First-principles data

When half-Heusler MgCuSb in F-43m is calculated with r2SCAN, the bulk modulus B$_{0}$ is 75 GPa.
When CrFe$_{2}$LuO$_{6}$ in P1, #1 is calculated with r²SCAN+U, the bulk modulus B$_{0}$ is 201 GPa.
When ThTe$_{2}$I$_{2}$ in C2/m, #12 is calculated with r²SCAN+rVV10, the bulk modulus B$_{0}$ is 17 GPa.
We ran PBEsol on AlW$_{2}$B$_{2}$ in Cmmm, #65 and found that its bulk modulus B$_{0}$ is 270 GPa.
When CuAl3As2Se2 in P-4m2 is calculated with r2SCAN, the bulk modulus B$_{0}$ is 74 GPa.
When SnLa$_{2}$BaTe$_{2}$ in Pmmn, #59 is calculated with r2SCAN, the bulk modulus B$_{0}$ is 42 GPa.
We ran r²SCAN+rVV10 on RbBC$_{7}$ in Ama2, #40 and found that its bulk modulus B$_{0}$ is 105 GPa.
When FeSb$_{2}$O$_{4}$ in P4$_{2}$/mbc, #135 is calculated with r²SCAN+U+rVV10, the bulk modulus B$_{0}$ is 58 GPa. Experiment gives it a bulk modulus of 49 GPa (298 K, high-pressure X-ray powder diffraction).
We ran r²SCAN+rVV10 on GaZnTe$_{2}$I in Cm, #8 and found that its bulk modulus B$_{0}$ is 26 GPa.
When MgBaSe$_{2}$ in Pnma, #62 is calculated with r²SCAN+rVV10, the bulk modulus B$_{0}$ is 46 GPa.
We ran r²SCAN+rVV10 on Pb$_{2}$CdAs$_{2}$ in R$\bar{3}$m, #166 and found that its bulk modulus B$_{0}$ is 48 GPa.
We ran r2SCAN on MnYC$_{2}$ in Pnma, #62 and found that its bulk modulus B$_{0}$ is 157 GPa.
We ran r2SCAN on VSc$_{3}$O in P4/mmm, #123 and found that its bulk modulus B$_{0}$ is 97 GPa.
We ran r2SCAN on Mg$_{5}$I$_{2}$O$_{12}$ in R$\bar{3}$, #148 and found that its bulk modulus B$_{0}$ is 136 GPa.
We ran r2SCAN on AlNi$_{18}$O$_{38}$ in P$\bar{3}$, #147 and found that its bulk modulus B$_{0}$ is 67 GPa.
We ran r²SCAN+rVV10 on K$_{2}$C$_{2}$N$_{8}$·2H$_{2}$O in P2$_{1}$/c, #14 and found that its bulk modulus B$_{0}$ is 29 GPa.
We ran r2SCAN on MgLu$_{2}$CeN$_{4}$ in Cmmm, #65 and found that its bulk modulus B$_{0}$ is 163 GPa.
When Hf$_{2}$Te in P$\bar{3}$m1, #164 is calculated with r²SCAN+D4, the bulk modulus B$_{0}$ is 104 GPa.
We ran r2SCAN on Nb$_{4}$CrBaO$_{8}$ in P4/m, #83 and found that its bulk modulus B$_{0}$ is 190 GPa.
When Ni$_{2}$Co in Pnma, #62 is calculated with r2SCAN, the bulk modulus B$_{0}$ is 220 GPa.
We ran r2SCAN on enargite-type Cu$_{3}$PS$_{4}$ and found that its bulk modulus B$_{0}$ is 88 GPa.
We ran r²SCAN+U+rVV10 on Fe3SI4 in P1 and found that its bulk modulus B$_{0}$ is 12 GPa.
We ran r2SCAN on GaTi$_{3}$C in Cmcm, #63 and found that its bulk modulus B$_{0}$ is 157 GPa.
When Cu3GeSi2O9 in P-1 is calculated with r²SCAN+U, the bulk modulus B$_{0}$ is 82 GPa.